cubic Laves phase NaAu₂, Ag incorporated on the Au sublattice, site fraction 1/16
functional: rSCAN
remark: doubtful: it includes the strain energy of another functional's geometry
substitutional energy: 0.34 eV

4H-Ge in P63/mmc, (0001) surface, 19.7 Å film, hydrogen-capped
functional: PBEsol+D3(BJ)+SOC
remark: doubtful: it includes the strain energy of another functional's geometry
surface formation energy with respect to the bulk and H₂ molecules: 0.469 J/m2

W2CSi in P-6m2, (11-20) surface, 8.9 Å film
functional: GGA-PBE
electronic density of states near the Fermi level (within about 0.2 eV): 0.411 states/eV per atom

lithium zinc tin sulfide (Li₂ZnSnS₄) in #82, Ga incorporated on the Sn sublattice, site fraction 1/4
functional: GGA-PBE
substitutional energy: 0.75 eV

hafnium titanium nitride (HfTi₂N₃) in #10, S incorporated on the N sublattice (site 4 of 4), site fraction 1/12
functional: r²SCAN+rVV10
electronic density of states near the Fermi level (within about 0.4 eV): 0.395 states/eV per atom

ordered PtGe₀.₂₅Si₀.₇₅ in #6, neutral antisite Si on the Pt sublattice (site 4 of 4), 32 atoms per supercell, pure elements as reference
functional: MACE-MPA-0 (machine-learned potential)
formation energy: 2.57 eV

Ga2Al2C3 in R-3m
functional: GGA-PBE
a-axis length: 3.366 angstrom
unit cell dimension c: 26.18 angstrom
density ρ: 4.452 g cm⁻³
avg. NN distance rNN: 1.991 angstrom
minimum distance between any two atoms: 1.950 angstrom

iron platinum silicide (FePtSi₄) in #166, (11-20) surface plane, 5.7 Å slab
functional: GGA-PBEsol
remark: doubtful
electronic density of states near the Fermi level (within about 0.2 eV): 0.461 states/eV per atom

AuBr in P42/ncm, sheet, 1 layer
functional: PBE+D3(BJ)
cleavage energy: 0.30 J/m2

alpha-CuAlCl₄, Hg incorporated on the Al sublattice, site fraction 1/4
functional: PBE+D3(BJ)
total spin magnetic moment of the cell: 1 Bohr magnetons
maximum local spin moment: 0.181 Bohr magnetons

ZrTi2N3 in I4/mmm, neutral H interstitial, 30-atom cell
functional: GGA-PBE
electronic density of states near the Fermi level (within about 0.4 eV): 0.390 states/eV per atom

intermetallic Cu₂Al₃ in #164, (0001) surface plane, 10.0 Å slab
functional: DFT-LDA
remark: doubtful: it includes the strain energy of another functional's geometry
surface formation energy: 1.43 J/m2

WGeSi in #107, Mo incorporated on the W sublattice, site fraction 1/9
functional: GGA-PBEsol
a-axis length: 3.256 angstrom
unit cell dimension c: 8.011 angstrom
mean dopant–neighbour distance over the 10 closest atoms: 2.657 angstrom
ΔV/V (per-atom volumes): -0.069 %

titanium tin sulfide (TiSnS₄) in #74, (110) surface plane, 10.2 Å slab
functional: rSCAN
remark: doubtful: it includes the strain energy of another functional's geometry
surface formation energy: 0.33 J/m2

PbSb₂O₆ in #162, (11-20) surface plane, 8.1 Å slab
functional: WC
conduction band minimum below the vacuum level: 4.85 eV

face-centered cubic K
functional: DFT-LDA
calculated Eg: 0.00 eV
measured: K (Im-3m): band gap = 0 eV (a metal, no gap)